First-principles data

MgPd6Au in P4/mmm, No. 123 by r2SCAN -> volume 15.4 Å³ per atom
Co4HfZrSi4 in C2/m, -0.75% biaxial strain in the (100) plane by PET-OMAD-S (machine-learned potential) -> volume 12.9 Å³ per atom
rock-salt MgS in Fm-3m, No. 225 by PBE -> volume 17.8 Å³ per atom; vs observed: volume = 17.61 Å³/atom (diffraction)
TiNbGa2 in Pmmm, No. 47, (001)-plane biaxial strain: -1.5% by LDA -> volume 14.9 Å³ per atom
TeMoO6 in P4/mmm, No. 123, at a pressure of 4.5 GPa by rev-vdW-DF2 -> volume 13.9 Å³ per atom
BeGeF4 in Pnma, No. 62 by rev-vdW-DF2 -> volume 13.5 Å³ per atom
PbSn4S5 in I4/mmm, No. 139, uniaxial strain ε = -1% along [001] by MACE-MPA-0 (machine-learned potential) -> volume 25.4 Å³ per atom
Ta3VO10 in Pm, No. 6, at a pressure of 9 GPa by PET-OMAD-S (machine-learned potential) -> volume 12.2 Å³ per atom